KZrSe2 (space group R-3m)
functional: DFT (PBE)
formation energy: -1.4 eV per atom

AcN (space group Fm-3m)
functional: DFT (r2SCAN)
formation energy: -1.3 eV per atom

SrZrPt2 (space group Pmmn), no spin
functional: r2SCAN+rVV10
formation energy: -0.9 eV per atom

X1-Y2SiO5
functional: DFT (PBEsol)
formation energy: -3.4 eV per atom
observed: Y2SiO5 (C2/c): formation enthalpy = -2868 kJ/mol (high-temperature drop solution calorimetry)